At the PET-MAD-S 1.6+D3(BJ) (machine-learned potential) level, Rb2ZrCl4Br2 (space group I4/mmm) (remark: without LO-TO splitting) shows a highest optical phonon frequency at Γ of 316 1/cm.

At the DFT-HSE06 level, ScLaCa2 (space group P4mm) shows a bulk modulus of 24 GPa.

According to DFT-r2SCAN, Ga2AgAsTe2 (space group I-4m2) has a volume per atom of 28 Å³ per atom.

At the DFT-r2SCAN level, Al3Ta2 (space group Fdd2) shows a volume per atom of 16 Å³ per atom.

According to DFT-r2SCAN, LuSrBaAsO6 (space group F-43m) has an average high-frequency dielectric constant of 4.043, a mean long-wavelength refractive index of 2.011 and a birefringence n∥ − n⊥ relative to the optic axis of 0.000.

At the PET-MAD-S 1.6 (machine-learned potential) level, VRuBi (space group F-43m) (remark: without LO-TO splitting) shows a highest optical phonon frequency at Γ of 219 1/cm.

At the HSE12s level, Al4Ag2MoNb (space group P-4m2) (lattice parameters set to NbMoCu2Al4 values) shows a computed E_gap of 0.0 eV.

According to HISS+SOC, CuPd2Mg (space group Fm-3m) has a lowest zone-center optical phonon frequency (negative if imaginary) of 144.6 1/cm.

According to DFT-HSE06, rock salt lead telluride (space group Fm-3m) (+3.6% axial strain in the [111] direction) has a lowest zone-center optical phonon frequency (negative if imaginary) of -36.30 1/cm.

At the PET-OMAD-S (machine-learned potential) level, Al5InAs3P3 (space group P3m1) ((0001) biaxial strain, ε = -2%) (remark: without LO-TO splitting) shows a highest optical phonon frequency at Γ of 451 1/cm.

At the PET-MAD-S 1.6 (machine-learned potential) level, BiInF6 (space group R-3) (remark: doubtful: it relaxed to a cell whose proportions differ from the given one's by over 8%) shows a formation enthalpy of -2.7 eV/atom.

At the BLYP level, Ir2NbTi3 (space group Cmmm) (remark: doubtful: it includes the strain energy of another functional's geometry) shows a formation enthalpy of -0.7 eV/atom.

According to r2SCAN+SOC, In8TaHf3 (space group I4/mmm) has an electronic density of states near the Fermi level (within about 0.4 eV) of 0.544 states/eV per atom and a mixing energy relative to HfIn2 and TaIn2 in the P4/mmm structure of 1.234 meV atom⁻¹.

According to DFT-PBEsol, Mg3RbCsSiAs4 (space group P2) (sheared by +1.5% between the [010] and [100] axes) has an E_strained − E_unstrained of 0.483 meV atom⁻¹ and a shear stress σs of 0.381 GPa.

At the DFT-r2SCAN level, Mg2Sc2Ni (space group I4/mmm) (+2% biaxial strain in the (001) plane) shows a lowest zone-center optical phonon frequency (negative if imaginary) of 112.5 1/cm.

At the DFT-PBEsol level, ZrYBa2O6 (space group C2/m) shows a formation enthalpy of -3.1 eV/atom.

According to PET-MAD-S 1.6 (machine-learned potential), Cs3Fr3H2F4 (space group C2/m) has a polycrystalline shear modulus in the Voigt-Reuss-Hill approximation of 10.02 GPa, an isotropic Young's modulus in the Voigt–Reuss–Hill (VRH) scheme of 25.40 GPa, a maximum zone-centre vibrational frequency of the computational cell of 614.2 1/cm, a mixing energy relative to Fr3HF2 and Cs3HF2 in the P-3m1 structure of -5.181 meV atom⁻¹, a Poisson's ratio νH in the Hill approximation of 0.268 and a longitudinal sound velocity vl (polycrystalline) of 2.443 km s⁻¹.

According to MACE-MPA-0 (machine-learned potential), Al5N2P2As (space group R3m) (remark: without LO-TO splitting) has a highest optical phonon frequency at Γ of 707 1/cm.

At the DFT-HSE06 level, hexagonal WSi2 (space group P6422) shows a lowest zone-center optical phonon frequency (negative if imaginary) of 164.9 1/cm.

At the TM level, Mo2RuAl (space group P4mm) (remark: doubtful: it includes the strain energy of another functional's geometry) shows a formation enthalpy of -0.1 eV/atom.

At the DFT-HSE06 level, Pd2AgS3 (space group P-3m1) shows a computed E_gap of 0.7 eV.

At the DFT-PBEsol level, MnZr3O (space group Pm-3m) (-3% axial strain in the [110] direction) shows a lowest zone-center optical phonon frequency (negative if imaginary) of 124.5 1/cm.

According to r2SCANh, Cu2LuLaO2Se2 (space group P4mm) ((100) biaxial strain, ε = +1%) has a computed Eg^dir of 2.064 eV.

According to rVV10, InGeCrF6 (space group P3) has a volume per atom of 16 Å³ per atom.

According to SCAN0, AlSc2N3 (space group Immm) has a computed Eg^dir of 3.886 eV.

In the lab, AgAlTe2 (I-42d) shows a volume of 29.31 Å³/atom (diffraction). According to DFT-HSE06, silver aluminum telluride (space group I-42d) has a volume per atom of 31 Å³ per atom.

At the r2SCAN+D3(BJ)-ATM level, hexagonal zinc metatitanate ((0001) biaxial strain, ε = +2.4%) (remark: without LO-TO splitting) shows a highest optical phonon frequency at Γ of 679 1/cm.

According to RS-DDH, ZnTeO4 (space group P2/c) has a computed E_gap of 3.5 eV.

At the DFT-PBEsol level, Pt9NiMn2 (space group P-3m1) ((0001) biaxial strain, ε = +0.8%) shows a lowest zone-center optical phonon frequency (negative if imaginary) of 74.97 1/cm.

At the DFT-r2SCAN level, Sr4Te3 (space group R-3m) (at 1 GPa) (remark: without LO-TO splitting) shows a highest optical phonon frequency at Γ of 156 1/cm.

At the HISS level, RuTi2Hf2 (space group R-3m) shows a computed E_gap of 0.0 eV.

According to PET-OMAD-S (machine-learned potential), Sr3Mg3As4P2 (space group P-62m) (remark: doubtful: the cell is unstable against strain in DFT) has an elastic stiffness coefficient c11 of 89.04 GPa, an elastic stiffness coefficient c12 of 32.78 GPa, an elastic stiffness coefficient c13 of 30.18 GPa, an elastic stiffness coefficient c33 of 100.4 GPa and an elastic stiffness coefficient c44 of -48.28 GPa.